{"compound": "GdCuO2", "space_group": "R-3m", "system": "(11-20) surface, 3.6 Å film", "method": "r2SCAN meta-GGA", "largest local magnetic moment (spin contribution) [Bohr magnetons]": 6.870}
{"compound": "cubic Ba2 Fe1 La1 O6", "space_group": "Fm-3m, no. 225", "method": "r2SCAN meta-GGA", "remark": "not the ground state", "largest local magnetic moment (spin contribution) [Bohr magnetons]": 2.567}
{"compound": "orthorhombic ordered Cd0.375Zn0.625Se", "space_group": "Pmm2, no. 25", "system": "neutral interstitial H, 32-atom supercell", "method": "r2SCAN meta-GGA", "remark": "doubtful", "largest local magnetic moment (spin contribution) [Bohr magnetons]": 0.487}
{"compound": "monoclinic Cl6 K1 Na1 Pu1", "space_group": "Cm, no. 8", "method": "HSE06 hybrid DFT", "largest local magnetic moment (spin contribution) [Bohr magnetons]": 4.245}
{"compound": "triclinic As1 Bi1 Mn1 O5", "space_group": "P-1, no. 2", "method": "r2SCAN meta-GGA", "largest local magnetic moment (spin contribution) [Bohr magnetons]": 4.343}
{"compound": "NiTa2O6", "space_group": "P42/mnm", "method": "HSE06 hybrid DFT", "largest local magnetic moment (spin contribution) [Bohr magnetons]": 1.758, "measured": "ordered moment 1.93 μB (for Ni, at 2 K, by neutron diffraction, on a powder)"}
{"compound": "perovskite YCrO3", "method": "PBEsol+U", "remark": "not the ground state", "largest local magnetic moment (spin contribution) [Bohr magnetons]": 2.775, "measured": "ordered moment 3 μB (orthorhombic perovskite, for Cr, neutron diffraction)"}
{"compound": "rhombohedral Er1 K1 S2", "space_group": "R-3m, no. 166", "method": "HSE06 hybrid DFT", "largest local magnetic moment (spin contribution) [Bohr magnetons]": 2.995}
{"compound": "tetragonal Mo1 O10 V2 W1", "space_group": "P-4, no. 81", "method": "DFT (PBEsol)", "remark": "doubtful", "largest local magnetic moment (spin contribution) [Bohr magnetons]": 0.582}
{"compound": "trigonal Mo1 Te8 V2 W1", "space_group": "P3m1, no. 156", "method": "r2SCAN+rVV10", "largest local magnetic moment (spin contribution) [Bohr magnetons]": 1.247}
{"compound": "tetragonal Cs2 F5 Mo1 O1", "space_group": "I4mm, no. 107", "system": "(100) face, 12.9 Å thick", "method": "DFT (PBEsol)", "largest local magnetic moment (spin contribution) [Bohr magnetons]": 0.505}
{"compound": "monoclinic Cr5 Cs1 Se8", "space_group": "C2/m, no. 12", "method": "M06-2X", "largest local magnetic moment (spin contribution) [Bohr magnetons]": 3.356}
{"compound": "rhombohedral BiFeO3", "method": "r2SCAN meta-GGA", "largest local magnetic moment (spin contribution) [Bohr magnetons]": 3.881, "measured": "ordered moment 3.75 μB (R3c, for Fe)"}
{"compound": "tetragonal Cs1 Cu1 F3", "space_group": "P4/mbm, no. 127", "system": "(100) face, 12.9 Å thick", "method": "HSE06 hybrid DFT", "largest local magnetic moment (spin contribution) [Bohr magnetons]": 0.828}
{"compound": "monoclinic O8 Rh1 Se2", "space_group": "C2/m, no. 12", "method": "r2SCAN+D3(BJ)", "largest local magnetic moment (spin contribution) [Bohr magnetons]": 0.622}
{"compound": "monoclinic Cu1 O5 Ti2", "space_group": "C2/c, no. 15", "method": "r2SCAN meta-GGA", "largest local magnetic moment (spin contribution) [Bohr magnetons]": 0.660}
{"compound": "monoclinic Cr1 F8 Sc2", "space_group": "C2/m, no. 12", "system": "(110) face, 10.2 Å thick", "method": "HSE06 hybrid DFT", "largest local magnetic moment (spin contribution) [Bohr magnetons]": 3.313}
{"compound": "cubic Cu1 F6 Na1 Rb2", "space_group": "Fm-3m, no. 225", "method": "r2SCAN meta-GGA", "largest local magnetic moment (spin contribution) [Bohr magnetons]": 1.156}
{"compound": "monoclinic Co3 In2 O8", "space_group": "C2/m, no. 12", "system": "(110) face, 4.9 Å thick", "method": "HSE06 hybrid DFT", "largest local magnetic moment (spin contribution) [Bohr magnetons]": 2.210}
{"compound": "orthorhombic Cu2 Ni1 O3", "space_group": "Pmmn, no. 59", "system": "(010) face, 4.7 Å thick", "method": "r2SCAN meta-GGA", "remark": "not the ground state; doubtful", "largest local magnetic moment (spin contribution) [Bohr magnetons]": 1.176}
{"compound": "monoclinic wolframite-type CuWO4", "method": "HSE06 hybrid DFT", "remark": "not the ground state", "largest local magnetic moment (spin contribution) [Bohr magnetons]": 0.790, "measured": "CuWO4 (P-1): ordered moment 0.67 μB (for Cu)"}
{"compound": "tetragonal Mn1 Ni4 P3 Y2", "space_group": "P-4m2, no. 115", "method": "HSE03", "largest local magnetic moment (spin contribution) [Bohr magnetons]": 3.971}
{"compound": "orthorhombic Br4 Li2 Mg1", "space_group": "Cmmm, no. 65", "system": "Bi-on-Mg substitution, substitution level 1/8", "method": "r2SCAN meta-GGA", "remark": "doubtful: differences from other cells or methods may come from unequal k-meshes, smearings or other settings", "largest local magnetic moment (spin contribution) [Bohr magnetons]": 0.431}
{"compound": "orthorhombic Gd1 O4 Sr2", "space_group": "Pbam, no. 55", "system": "(100) face, 6.1 Å thick", "method": "HISS", "largest local magnetic moment (spin contribution) [Bohr magnetons]": 6.817}